Computed values

Ag3ScCl6 (R-3) by r²SCAN+rVV10 → bulk modulus 44 GPa
F64 H16 In1 Na15 Pt8 (C2, #5) by DFT (r2SCAN) → density 4.45 g/cm³, energy above competing phases 38 meV/atom, cohesive energy 3.60 eV/atom
γ-LiAlO2 (100) surface by r²SCAN+rVV10 → semilocal electron affinity 1.51 eV, semilocal ionisation energy 6.98 eV
Ti8C3N2 (C2/m), (110) surface by DFT (r2SCAN) → surface energy 2.54 J/m2
skutterudite Co2Sn3Se3 by DFT (r2SCAN) → formation energy -0.35 eV/atom
stillwellite-type LaGeBO5 (P3_1, #144) by an estimate of Ce³⁺'s light (PBEsol ΔSCF and a learned potential's force constants) → estimated Stokes shift of Ce³⁺ 0.65 eV, estimated width of each of Ce³⁺'s two emission bands at 300 K 324 meV
Ca1 N2 Sn1 (010) surface (Pna2_1, #33) by r²SCAN+rVV10 (remark: may be polar) → surface energy 1.49 J/m2
Ga2 Si1 Te1 (I-42d, #122), O_i center by r²SCAN+rVV10 → volume that one added O atom takes up 14.1 Å³, change of the cell's net moment with one O atom added 0.00 μB
Ba3 Sn2 (11-20) surface (R-3, #148) by DFT (r2SCAN) → surface energy 0.48 J/m2
Ba3 I3 Sb1 (I4_132, #214) by r²SCAN+rVV10 → shear modulus 8 GPa, Young's modulus 21 GPa
ordered AlAs0.25P0.75 (124) surface (Amm2, #38) by r²SCAN+rVV10 → surface energy 1.11 J/m2
Fe3 Pd8 (001) surface (Cmmm, #65) by DFT (r2SCAN) → surface energy 1.85 J/m2